* PdBi (space group P21/c): the learned potential PET-MAD, at its own relaxed structure and not DFT's volume in a learned potential, at its own relaxed structure 21.73 Å³ per atom, formation energy in a learned potential, at its own relaxed structures -0.220 eV per atom, energy above rivals in a learned potential, at its own relaxed structures 83 meV per atom; vs experiment: PdBi (P63/mmc): volume 22.04 Å³/atom (diffraction)
* TlMn₂SbTe (space group No. 107): r²SCAN largest atomic moment 4.17 μB, magnetisation 0.00 T, lead of parallel spins over the best other order -336 meV per magnetic atom
* ZnLi₂GeO₄ (space group No. 7): DD-r2SCANH with spin-orbit coupling theoretical band gap 6.86 eV
* In₂HgS₄ (space group No. 227): r2SCAN+rVV10 theoretical least direct gap 1.25 eV; vs experiment: smallest direct gap 1.75 eV (optical reflection)
* filled skutterudite Ru₄YP₁₂: r2SCAN+rVV10 density 5.54 g/cm³, energy above competing phases 45 meV/atom, cohesive energy 5.07 eV/atom, states at Fermi level 0.24 per eV per atom
* SrHgSn (space group P63mc): GGA-PBEsol volume 27.9 Å³ per atom
* Cr₃Li₄F₁₂ (space group No. 48): r2SCAN+U volume 10.8 Å³ per atom
* Pd₂Ca₂Ge (space group No. 43): r²SCAN bulk modulus 66 GPa